Calculated properties

formula & space group & functional & formation energy per atom [eV per atom] & experimental value \\
\hline
Sr$_3$MoO$_6$ & R-3 & r2SCAN meta-GGA & -2.86 & - \\
LaZn$_5$ & P6/mmm & r2SCAN meta-GGA & -0.35 & formation enthalpy -188.4 kJ/mol (powder, 298 K, solution calorimetry in liquid tin) \\